Computed values

At the MACE-MPA-0 (machine-learned potential) level, Ti2TaC2Si (space group P63mc) shows a volume per atom of 12.2 Å3/atom.
At the LDA level, ScGaN2 (space group P3m1) (biaxially strained by +4.5% in the (11-20) plane) shows a volume per atom of 13.2 Å3/atom.
Experimentally, unstrained RbOs2O6 (Fd-3m) has a volume of 14.37 Å³/atom (300 K, diffraction). According to PET-MAD-S 1.6 (machine-learned potential), RbOs2O6 (space group Fd-3m) (uniaxial [001] strain of -3%) has a volume per atom of 14.2 Å3/atom.
According to PET-OMAD-S (machine-learned potential), Ga3AlN3Sb (space group P3m1) has a volume per atom of 14.6 Å3/atom.
Experiment gives SiC (R3m) a volume of 10.33 Å³/atom (diffraction). At the PBEsol level, SiC (space group Cm) shows a volume per atom of 10.6 Å3/atom.
According to PBE, LiCr2InF8 (space group I422) has a volume per atom of 12.2 Å3/atom.
According to PET-OMAD-S (machine-learned potential), Al3SbAs2 (space group P3m1) has a volume per atom of 24.9 Å3/atom.
According to PBE, FePt2Li (space group P4/mmm) (remark: not the ground state) has a volume per atom of 13.8 Å3/atom.
At the MACE-MPA-0 (machine-learned potential) level, ScSi2NbO8 (space group I-4m2) shows a volume per atom of 10.8 Å3/atom.
In experiments on unstrained CdS (F-43m), the volume is 24.81 Å³/atom (diffraction). According to PBE, zinc-blende CdS (space group F-43m) (-1.5% biaxial strain in the (111) plane) has a volume per atom of 25.7 Å3/atom.
In experiments on NbN (P63/mmc), the volume is 10.55 Å³/atom (diffraction). According to optB86b-vdW, δ′-NbN (space group P63/mmc) has a volume per atom of 10.6 Å3/atom.
At the LDA level, CsRbTeI6 (space group F-43m) (uniaxial [001] strain of +4.5%) shows a volume per atom of 41.9 Å3/atom.
At the LDA level, Sr2RuPbO6 (space group P4/mmm) (remark: doubtful: the run may have ended in a false, metastable or unconverged electronic or spin state) shows a volume per atom of 13.4 Å3/atom.
According to PBEsol, Ga3AlN4 (space group P3m1) (-1.2% biaxial strain in the (10-10) plane) has a volume per atom of 11.0 Å3/atom.
According to PET-MAD-S 1.6 (machine-learned potential), Ba2ZrTiO6 (space group P4/mmm) (-2% uniaxial strain along [110]) has a volume per atom of 13.7 Å3/atom.
According to PBE, InAlN2 (space group R3m) has a volume per atom of 13.3 Å3/atom.
According to PBE, cubic double perovskite Ba2ZnReO6 has a volume per atom of 13.7 Å3/atom.
According to PBEsol, LiAlSe2 (space group Pna21) has a volume per atom of 23.0 Å3/atom.
According to r2SCAN+D3(BJ), Cu2ZnSnO4 (space group P4mm) (under 4 GPa pressure) has a volume per atom of 12.4 Å3/atom.
In experiments on unstrained Cu2ZnSnS4 (I-4), the volume is 20.02 Å³/atom (293 K, diffraction). According to revPBE+D3(BJ), stannite Cu2ZnSnS4 (uniaxial [001] strain of +1.6%) has a volume per atom of 19.4 Å3/atom.
According to r2SCAN, CuAu-type NaBi (under 1 GPa pressure) has a volume per atom of 27.5 Å3/atom.
At the SevenNet-0 (machine-learned potential) level, CoNi7Ge4Si4 (space group Pm) (biaxially strained by +1% in the (010) plane) shows a volume per atom of 12.9 Å3/atom.
At the AM05 level, KLiTe2 (space group P63/mmc) shows a volume per atom of 35.4 Å3/atom.
At the PBE level, AsTe (space group Fm-3m) shows a volume per atom of 26.1 Å3/atom.